First-principles data

[DFT-PBEsol] BaAg5 (P6/mmm): volume = 23.0 Å³/atom [expt.: volume 22.42 Å³/atom (diffraction)]
[PBEsol+D3] InGaP2 (P3m1): volume = 22.7 Å³/atom
[DFT-PBEsol] ScInGa2O6 (P3m1), P = 6 GPa: volume = 11.2 Å³/atom
[DFT-PBE] Ge3Si5C5Sn3 (R3m): volume = 16.7 Å³/atom
[DFT (LDA)] BaSi6 (Cmcm): volume = 19.3 Å³/atom [expt.: volume 19.84 Å³/atom (293 K, diffraction)]
[DFT (r2SCAN)] Cu2Sb (P4/nmm), -0.5% uniaxial strain along [110]: volume = 16.1 Å³/atom [expt.: unstrained Cu2Sb (P4/nmm): volume 16.28 Å³/atom (diffraction)]
[PET-OMAD-S (machine-learned potential)] Ru2GeSi (P21): volume = 13.5 Å³/atom
[DFT-PBE] Ba2ZrTiO6 (Amm2), -1% biaxial strain in the (100) plane: volume = 14.2 Å³/atom